Calculated properties

SrNi2Si2N (No. 139), uniaxial strain ε = +1% along [100]
functional: r2SCAN
cell volume per atom: 15 Å³ per atom

InAsO4 (Cmcm)
functional: AM05
cell volume per atom: 13 Å³ per atom

Sc2O2S (P-3m1)
functional: LAK
cell volume per atom: 14 Å³ per atom
experiment: Sc2O2S (P63/mmc): volume 13.43 Å³/atom (diffraction)

La2YO3 (No. 164)
functional: GAM
cell volume per atom: 17 Å³ per atom